Simulation summary

Within r2SCAN+rVV10, Na2CdTe2 (Ibam) is found to have a volume per atom of 31 Å3/atom.
Within r2SCAN+rVV10, InLaMnTe₃ (Pnma) is found to have a volume per atom of 32 Å3/atom.
Within r2SCAN meta-GGA, Nb2CuGa (P4/mmm) is found to have a volume per atom of 16 Å3/atom.
Within r2SCAN meta-GGA, F₈Hg₃K₂ (C2/m) is found to have a volume per atom of 19 Å3/atom.
Within r2SCAN meta-GGA, MgZn2In (P4/mmm) is found to have a volume per atom of 18 Å3/atom.
Br₈LiV₂ (C2/m) was studied in r2SCAN+U+rVV10, where its volume per atom equals 31 Å3/atom.
Within r2SCAN meta-GGA, Au₂Cu₆Rh (Amm2) is found to have a volume per atom of 13 Å3/atom.
Within r2SCAN+rVV10, Mo₂RuTe₄ (P1̄) is found to have a volume per atom of 25 Å3/atom.
Within r2SCAN meta-GGA, Na3CoSn3S8 (R-3m) is found to have a volume per atom of 22 Å3/atom.
Within r2SCAN meta-GGA, NiS₄Y₆ (Cmcm) is found to have a volume per atom of 22 Å3/atom.
Within r2SCAN meta-GGA, AsMg₂Rh₅Si₂ (P4/mbm) is found to have a volume per atom of 15 Å3/atom.
Sr2YCu2CrO8 (P4/mmm) was studied in r2SCAN+U, where its volume per atom equals 12 Å3/atom.
Within r2SCAN meta-GGA, Pd4ZnAl3 (R-3m) is found to have a volume per atom of 14 Å3/atom.
Within r2SCAN meta-GGA, In₆Ni₆Sr (Immm) is found to have a volume per atom of 17 Å3/atom.
Within r2SCAN meta-GGA, Ir₂Rh₆Zn (C2/m) is found to have a volume per atom of 14 Å3/atom.
Within r2SCAN+U, FeO₄Se (Pmn2₁) is found to have a volume per atom of 12 Å3/atom.
Within r2SCAN meta-GGA, Ba7Pt5 (C2/m) is found to have a volume per atom of 35 Å3/atom.
FeNi₁₂Rh₅ (Cmmm) was studied in r2SCAN meta-GGA, where its volume per atom equals 12 Å3/atom.
Within r2SCAN meta-GGA, Y12Fe2In3 (I4/mmm) is found to have a volume per atom of 28 Å3/atom.
AgI₆U (P3̄1m) was studied in r2SCAN+rVV10, where its volume per atom equals 40 Å3/atom.
Cs2TlGe2I7 (C2/m) was studied in r2SCAN+rVV10, where its volume per atom equals 43 Å3/atom.
Within r2SCAN+rVV10, Mo₂Se₂Te₄W (P6̄m2) is found to have a volume per atom of 25 Å3/atom.
Within r2SCAN meta-GGA, GeHNa (P2₁/m) is found to have a volume per atom of 18 Å3/atom.
Mn3Cr3Nb2O16 (P1) was studied in r2SCAN+U, where its volume per atom equals 11 Å3/atom.
Within r2SCAN meta-GGA, Au₂LaPd₃ (P6/mmm) is found to have a volume per atom of 19 Å3/atom.
Within r2SCAN+U, Ba₄CrO₁₂Sn₃ (Im3̄m) is found to have a volume per atom of 14 Å3/atom.
ordered La₃In₀.₅Ga₀.₅ (P4/mmm) was studied in r2SCAN meta-GGA, where its volume per atom equals 31 Å3/atom.
Within r2SCAN+rVV10, Ba₈Bi₃Sb₂ (Cmmm) is found to have a volume per atom of 46 Å3/atom.
Within r2SCAN+rVV10, C13H14Cl2CoN2 (P21/m) is found to have a volume per atom of 10 Å3/atom.
When CaSi2 (P-3m1) is measured, the volume is 22.25 Å³/atom (diffraction). EuGe2-type CaSi₂ was studied in r2SCAN meta-GGA, where its volume per atom equals 21 Å3/atom.
BiMg₄RbSb₂ (P4/mmm) was studied in r2SCAN+rVV10, where its volume per atom equals 31 Å3/atom.
Al₉Ni₂Sr (I4₁/amd) was studied in r2SCAN meta-GGA, where its volume per atom equals 16 Å3/atom.